DFT results

At the r2SCAN+rVV10 level, Sn4As3 [R-3m, No. 166] shows a Drude plasma frequency for E ∥ a of 5.59 eV, a plasma frequency for light polarized along b of 5.59 eV, an ω_p,c of 3.86 eV and a largest principal plasma frequency of 5.59 eV. At the DFT (r2SCAN) level, the VBO4 (112) surface [I-4, No. 82] shows a surface energy per unit area of 0.32 J m-2. At the Boltzmann equation in r2SCAN+U level, VNb4O12 [P1, No. 1] shows a relative contribution of phonon coherences to the lattice thermal conductivity at room temperature (BTE, r2SCAN+U) of 14.15 % and an average frequency-normalised phonon broadening at room temperature from r2SCAN+U Boltzmann transport calculations of 3.08 %. At the DFT-PBEsol level, SnAsTe3 [R3m] shows a logarithmic average phonon frequency ω_log of 8.3 meV, a λ_L (clean limit) of 55 nm, a coherence length ξ of the defect-free superconductor of 232 nm, a relative spread of the superconducting gap Δ_k across the Fermi surface of 38 % and a twice the first moment of the Eliashberg function α²F(ω) of 73 meV². At the r2SCAN, from the Fermi surface level, PdZrSi [Pnma, No. 62] shows a direction-averaged plasma frequency of 1.06 eV. According to hybrid DFT (HSE06), Sr4Ba3O7 [Immm, No. 71] has a calculated energy band gap of 3.85 eV. At the HSE06+D3 level, Bi4AgTe7 [P-3m1, No. 164] shows an E_form of -0.20 eV per atom. According to DFT (r2SCAN), chalcopyrite InAgSe2 [I-42d, No. 122] has a volume of 28.1 Å3/atom. Experiment gives InAgSe2 (I-42d) a volume of 27.00 Å³/atom (diffraction).